Compound	Space group	System	Functional	Remark	Result	experiment
NaAlAsH	P63mc	at the lattice parameters of NaAlPH	PET-OMat-S (machine-learned potential)	-	minimum optical phonon frequency ω_min at the Γ point (imaginary modes negative) 60.01 cm-1	-
CuInSi2O6	R32	-	DFT (PBEsol)	-	bulk modulus 245 GPa	-
anti-CdI2-type dititanium oxide	-	-2% uniaxial deformation along [1-100]	HSE06 hybrid DFT	without LO-TO splitting	highest Γ-point phonon frequency 512 cm-1	-
RhPt3	Pm-3m	-	SevenNet-0 (machine-learned potential)	without LO-TO splitting	highest Γ-point phonon frequency 132 cm-1	-
intermetallic Hf2Nb2Cu	I4/mmm	-	HISS	-	theoretical band gap 0.00 eV	-
Ba2Te2SeS	P1	-	r2SCAN meta-GGA	-	crystallographic density Dx 4.816 g/cm^3; unit-cell parameter a 5.168 Å; length of lattice vector b 5.597 Å; lattice parameter c 8.854 Å	-
Co2NiSi3P6	C2	(010) biaxial strain, ε = +2.4%	SevenNet-0 (machine-learned potential)	doubtful: it relaxed to a cell whose proportions differ from the given one's by over 8%	minimum optical phonon frequency ω_min at the Γ point (imaginary modes negative) 48.01 cm-1	-
intermetallic Mn5W	C2/m	-	AM05	-	density of electronic states g(E) within roughly 0.2 eV on either side of the Fermi level 1.384 states/eV per atom; spin polarisation of the electronic states near the Fermi level 40.01 %; largest single-site spin moment (m_max) 1.698 μ_B	-
PbZn3TeS3	Pm	-	DFT-LDA	-	formation enthalpy -0.57 eV/atom	-
intermetallic TaAuNi2	I4/mmm	-	r2SCAN meta-GGA	-	V/N 13.7 Å³/atom	-
calcium metatantalate	C2/m	-	r2SCAN meta-GGA	-	θD^el 403.4 K	-
intermetallic BaMgPd2Cd2	P-3m1	-	PET-OMAD-S (machine-learned potential)	-	bulk modulus 55 GPa	-
intermetallic Ni5Pd3Ag2	C2	-	PBEsol+SOC	-	density of electronic states g(E) within roughly 0.4 eV on either side of the Fermi level 1.472 states/eV per atom; largest single-site spin moment (m_max) 0.713 μ_B; largest absolute orbital contribution to an atom's magnetic moment 0.073 μ_B	-
intermetallic BaAu2Al3	P6/mmm	-	PET-OMAD-S (machine-learned potential)	-	bulk modulus 75 GPa	-
fluorite-type tin dioxide	-	-	SevenNet-l3i5 (machine-learned potential)	-	formation enthalpy -1.40 eV/atom	SnO2 (P42/mnm): formation enthalpy -577.6 kJ/mol, or -1.995 eV/atom (298 K)
Cd2Hg2SeS2Te	Pm	-2% uniaxial strain along [010]	SevenNet-l3i5 (machine-learned potential)	-	minimum optical phonon frequency ω_min at the Γ point (imaginary modes negative) 17.71 cm-1	-
Rb2K2BeAs2 (rubidium potassium beryllium arsenide)	R-3m	-	PET-OMAD-S (machine-learned potential)	-	formation enthalpy -0.37 eV/atom	-
wurtzite lithium chloride	-	-	r²SCANh	-	theoretical Eg^dir 7.398 eV	LiCl (rock salt, Fm-3m): band gap 9.4 eV (mostly low-temperature values)
Ga2Al4P3Sb3	P-4m2	-	r²SCAN+D4	-	formation enthalpy -0.36 eV/atom	-
K3CrMo2O6 (potassium chromium molybdenum oxide)	C2/m	-	OFR2	not the ground state	density of electronic states g(E) within roughly 0.4 eV on either side of the Fermi level 0.187 states/eV per atom; spin polarisation of the electronic states near the Fermi level -3.74 %; largest single-site spin moment (m_max) 2.673 μ_B	-
B19 VPt	Pmma	-	r2SCAN meta-GGA	-	unit-cell parameter a 4.383 Å; length of lattice vector b 2.683 Å; lattice parameter c 4.779 Å; crystallographic density Dx 14.54 g/cm^3; mean nearest-neighbour (NN) spacing 2.667 Å	a = 4.413, b = 2.693, c = 4.767 Å (X-ray powder diffraction, on the paper's own axes)
HfNbSe4	P2/m	-	optB88-vdW	-	theoretical band gap 0.00 eV	-
intermetallic FeIr5	Cmmm	-	PBEsol+DMFT	-	maximum dynamically screened moment of a d shell in the paramagnetic state 1.271 μ_B; largest instantaneous d-shell moment m_inst 2.208 μ_B; m*/m_band 1.586	-
Cu2ZnSiSe2Te2	Fmm2	+2% uniaxial deformation along [001]	DFT (PBEsol)	-	V/N 23.4 Å³/atom	-
SrMg2Ti2O7 (strontium magnesium titanium oxide)	Imm2	-3% uniaxial deformation along [100]	MACE-MPA-0 (machine-learned potential)	-	V/N 11.6 Å³/atom	-
CsYIn2Br6 (cesium yttrium indium bromide)	R3	-	r2SCAN meta-GGA	-	minimum optical phonon frequency ω_min at the Γ point (imaginary modes negative) 29.10 cm-1	-
SnPb3STeSe2	Pmm2	-1% uniaxial deformation along [100]	HSE06 hybrid DFT	-	theoretical band gap 0.63 eV	-
BaSr3Au4Sn2	C2	-	r2SCAN meta-GGA	-	formation enthalpy -0.80 eV/atom	-
NaInS2 (sodium indium sulfide)	R-3m	-	DFT (PBEsol)	-	crystallographic density Dx 4.045 g/cm^3; mean nearest-neighbour (NN) spacing 2.694 Å; unit-cell parameter a 3.800 Å; lattice parameter c 19.89 Å; mean S-site bond distance (CN = 6) 2.754 Å	a = 3.803, c = 19.89 Å (powder, X-ray diffraction)
intermetallic LaZr3	P4/mmm	-	HSE06 hybrid DFT	-	V/N 26.5 Å³/atom	-
Sc3Sb2Te	Immm	-	HSE06 hybrid DFT	-	density of electronic states g(E) within roughly 0.4 eV on either side of the Fermi level 0.342 states/eV per atom	-
Cu3Au-type Mn3Ge	-	-2.4% uniaxial deformation along [001]	HSE06 hybrid DFT	-	total magnetic moment per atom 3.20 μB per atom	unstrained Mn3Ge (D0_22, I4/mmm): saturation moment per atom 0.23 μB (298 K, composition Mn3.4Ge)